Calculated properties

Compound	Space group	System	Functional	Remark	Result	experimental value
orthorhombic SnSiO4	Cmmm, #65	-	LDA	-	harmonic average of the effective mass of holes over crystal directions 1.340 m₀	-
Pt7PdGeSi7	Pm	+3% biaxial strain in the (001) plane	GGA-PBE	-	density of states N(E) averaged over approximately EF ± 0.4 eV 0.252 states/eV per atom	-
monoclinic In2Ga2SbBi3	Pm, #6	(001) biaxial strain, ε = -3.6%	GGA-PBEsol	-	lattice parameter a 4.578 angstrom; lattice parameter b 4.616 angstrom; cell parameter along the c axis 9.981 angstrom; density 8.799 g/cm3; mean nearest-neighbour distance 2.957 angstrom; minimum distance from Ga to its nearest neighbors 2.882 angstrom	-
TlSe-type InGaSe2	-	(100) biaxial strain, ε = -4.5%	GGA-PBE	-	strain energy per atom 23.35 meV per atom; average of the two in-plane principal stresses (tension taken as positive) -3.205 GPa	-
trigonal Ca2SbI	P3m1, #156	-	GGA-PBE	-	E_f -1.28 eV per atom	-
tetragonal lithium metaarsenite (LiAsO2)	P4mm, #99	-	GW (G₀W₀@PBE)	-	computed bandgap 2.23 eV	-
B1 indium(III) nitride	-	-	GGA-PBE	-	density of states N(E) averaged over approximately EF ± 0.2 eV 0.025 states/eV per atom; isotropic shear modulus μ (Hill approximation) 94.84 GPa; isotropic Young's modulus in the Voigt–Reuss–Hill (VRH) scheme 236.5 GPa; relative energy vs. the wurtzite polymorph 217.2 meV per atom; Voigt-Reuss-Hill Poisson ratio ν_VRH 0.247; longitudinal wave velocity of the polycrystalline aggregate 5.907 km s⁻¹	-
MoSeTe	-	2D sheet, +1% equibiaxial in-plane strain	HSE06@PBE	-	computed bandgap 1.76 eV	-
In2AlP3	P-3m1	P3m1 order with 17% unlike pairs	LDA	-	density of states N(E) averaged over approximately EF ± 0.4 eV 0.413 states/eV per atom	-
MgSc2S4	Fd-3m	+1.5% biaxial strain in the (001) plane	PET-OMat-S (machine-learned potential)	-	strain energy per atom 2.033 meV per atom; average of the two in-plane principal stresses (tension taken as positive) 0.983 GPa	-
monoclinic Sr2PtTeO6	C2/m, #12	-	GGA-PBEsol	-	E_f -1.75 eV per atom	-
WMo3S8	Pmm2	+1% biaxial strain in the (010) plane	GFN1-xTB (tight binding)	doubtful: it relaxed to a cell whose proportions differ from the given one's by over 8%	electron effective mass 0.80 m₀	-
orthorhombic Hf3GeO8	Pmm2, #25	-	GGA-PBE	-	electron effective mass 0.46 m₀	-
zinc-blende gallium antimonide	-	-	PBEsol+D3(BJ)	-	E_f -0.07 eV per atom	formation enthalpy = -41.86 kJ/mol (298 K)
Ge3Si5	P3m1	-1% biaxial strain in the (0001) plane	GFN1-xTB (tight binding)	without LO-TO splitting	highest phonon wavenumber at q = 0 (without LO–TO splitting) 453 1/cm	-
rhombohedral gallium(III) phosphide (GaP)	R-3m, #166	+1% (11-20) biaxial strain, out-of-plane dimension fixed	GGA-PBEsol	-	lowest Γ-point phonon frequency excluding acoustic modes (imaginary reported as negative) 71.60 1/cm	-
tetragonal Ca2RuNbO6	P4/mmm, #123	1.5 GPa	GGA-PBE	-	density of states N(E) averaged over approximately EF ± 0.2 eV 0.296 states/eV per atom; largest atomic spin magnetic moment 0.000 μB	-
NbMoS3Se	-	2D sheet, +0.5% equibiaxial in-plane strain	GFN1-xTB (tight binding)	-	density of states N(E) averaged over approximately EF ± 0.2 eV 0.866 states/eV per atom; strain energy per atom 0.685 meV per atom; mean normal membrane stress (tension positive) 0.402 N/m	-
rhombohedral aluminum trichloride (AlCl3)	R-3c, #167	-	GGA-PBE	-	density 2.611 g/cm3; mean nearest-neighbour distance 2.362 angstrom; lattice parameter a 6.043 angstrom; cell parameter along the c axis 16.09 angstrom; average distance from the Cl site to its 2 nearest neighbors 2.362 angstrom	AlCl3 (hexagonal): density = 2.44 g/cm³ (298 K, fused solid)
hP12-tungsten diboride	P63/mmc, #194	(10-10) biaxial strain, ε = -2.4%	LDA	-	density of states N(E) averaged over approximately EF ± 0.4 eV 0.242 states/eV per atom; strain energy per atom 27.16 meV per atom; average of the two in-plane principal stresses (tension taken as positive) -21.12 GPa	-
IrO2	P42/mnm	-	GGA-PBEsol	-	atomic volume 10.5 Å³/atom	volume = 10.68 Å³/atom (diffraction)
cubic Ba2ZrSnO6	Fm-3m, #225	6 GPa	GGA-PBEsol	-	lattice parameter a 8.223 angstrom; density 6.936 g/cm3; mean nearest-neighbour distance 2.222 angstrom	-
rhombohedral BiIn2GaO6	R3, #146	-	SevenNet-l3i5 (machine-learned potential)	-	isotropic shear modulus μ (Hill approximation) 50.44 GPa; isotropic Young's modulus in the Voigt–Reuss–Hill (VRH) scheme 135.6 GPa; elastic stiffness coefficient c11 242.0 GPa; elastic stiffness coefficient c12 132.0 GPa; elastic stiffness coefficient c13 102.6 GPa; elastic stiffness coefficient c33 177.2 GPa	-
monoclinic KCr2TiF11	C2/m, #12	-	PBE+U	-	largest atomic spin magnetic moment 2.910 μB	-